At the HSE06 hybrid DFT level, rhombohedral Cd₇Se₂Te₅ (R3m) shows a calculated band gap of 1.07 eV. In experiments on Cd7Se2Te5 (alloy, F-43m), the band gap is 1.39 eV (film, 295 K, band-edge).
At the DFT (PBEsol) level, tetragonal Nb₂O₅ (I4/mmm) (at 7.5 GPa) shows a calculated band gap of 1.12 eV. When Nb2O5 (phase not stated) at ambient pressure is measured, the band gap is 3.4 eV (approximate).
According to DFT (PBE), YSc6InN8 (Cmmm) (+3% biaxial strain in the (001) plane) has a calculated band gap of 0.37 eV.
At the DFT-LDA level, monoclinic CdZn₂STe₂ (Cm) shows a calculated band gap of 0.68 eV.
According to DFT-LDA, a freestanding sheet of Bi₅SbS₉ has a calculated band gap of 0.77 eV.
According to DFT-LDA, monoclinic Cu₂InGaO₄ (C2/m) (+1% uniaxial strain along [001]) has a calculated band gap of 0.53 eV.
At the optB86b-vdW level, rhombohedral TlAg₃O₂ (R3̄m) (at 7.5 GPa) shows a calculated band gap of 0.00 eV.
According to HSE06@PBE, orthorhombic InS (Pnnm) (+1.5% shear strain between [100] and [001]) has a calculated band gap of 1.52 eV. Measurements on unstrained InS (orthorhombic, Pnnm) find a band gap of 2.07 eV (4.2 K).
According to HSE06 hybrid DFT, tetragonal Ca₃Cd₃Sb₄ (P4̄2m) (at 6 GPa) has a calculated band gap of 1.23 eV.
At the DFT (PBE) level, tetragonal Cd₂SnMgO₄ (P4mm) (at 2.5 GPa) shows a calculated band gap of 0.24 eV.
At the DFT-LDA level, TaNbC2 (P3m1) (on the lattice of TaNbN2) shows a calculated band gap of 0.00 eV.
According to HSE06@PBE, trigonal Li₂SrSiO₄ (P3₁21) (+2.25% shear strain between [11-20] and [1-100]) has a calculated band gap of 6.47 eV.
According to DFT (PBEsol), monoclinic Ir₂PtPdSi₄ (Pm) (-3.6% biaxial strain in the (001) plane) has a calculated band gap of 0.00 eV.
At the PBE0@PBE level, In2GaAlSb4 (P-4m2) shows a calculated band gap of 1.42 eV.
According to rev-vdW-DF2, cubic Te (Pm3̄m) (started as Pm-3m) has a calculated band gap of 0.00 eV. In the lab, Te (hexagonal, P3121) shows a band gap of 0.33 eV.
At the TPSS level, Pb3ZrHf2O9 (Pm) shows a calculated band gap of 2.64 eV.
According to DFT (PBEsol), tetragonal Co₂Mn (I4/mcm) has a calculated band gap of 0.00 eV.
At the HSE03 level, RuSe2 (Pa-3) shows a calculated band gap of 0.87 eV. Experimentally, it has an optical gap of 1.0 eV (pyrite, polycrystal).
At the DFT-LDA level, orthorhombic ordered Nb₀.₂₅Ta₀.₇₅Si (Pmmm) shows a calculated band gap of 0.00 eV.
According to r2SCAN meta-GGA, NiO (Fm-3m) (remark: not the ground state) has a calculated band gap of 0.82 eV. Experiment gives NiO (Fm-3m) a band gap of 3.7 eV (rock salt).
At the HSE06@PBE level, SrHfO3 (Cmcm) (+0.5% uniaxial strain along [100]) shows a calculated band gap of 5.73 eV. When unstrained SrHfO3 (cubic perovskite, Pm-3m) is measured, the band gap is 6.1 eV.
At the SCAN level, orthorhombic ordered AlP₀.₅As₀.₅ (Pmn2₁) shows a calculated band gap of 2.02 eV.
At the DFT (PBEsol) level, Zn2AgBiO4 (Pmc21) (+3% biaxial strain in the (001) plane) shows a calculated band gap of 0.00 eV.
According to DFT-LDA, monoclinic Cd₃Ga₂SnO₈ (Cm) (-1.2% biaxial strain in the (001) plane) has a calculated band gap of 0.56 eV.
According to DFT (PBE), a freestanding sheet of In₂Ga₂SSe₃ (+2.4% biaxial strain in its plane) has a calculated band gap of 1.13 eV.
According to HSEsol, Ba2ZrTiO6 (P4/mmm) has a calculated band gap of 3.73 eV. Experiment gives Ba2ZrTiO6 (alloy, Pm-3m) a band gap of 3.3 eV (diffuse reflectance).
At the DFT (PBE) level, monoclinic BiScN₂ (C2/m) shows a calculated band gap of 0.43 eV.
At the DFT (PBEsol) level, GaAl6P7 (Cm) shows a calculated band gap of 1.45 eV.
At the RPBE level, simple cubic Bi (Pm3̄m) shows a calculated band gap of 0.00 eV. Experimentally, Bi (phase not stated) has a band gap of 0.8 eV (monolayer, planar honeycomb bonded to SiC(0001), topologically nontrivial gap).
According to PBEsol0, diamond-cubic Ge (Fd3̄m) has a calculated band gap of 0.72 eV.
According to HSE06 hybrid DFT, tetragonal YBi₂O₄Cl (P4/mmm) has a calculated band gap of 2.38 eV. In experiments on it, the band gap is 2.5 eV (powder, diffuse reflectance).
According to HSE06@PBE, hexagonal diamond Si (+2.4% uniaxial strain along [1-100], other dimensions held) has a calculated band gap of 0.78 eV. Experiment gives unstrained Si (4-layer polytype, P63/mmc) a band gap of 1.2 eV (optical transmission).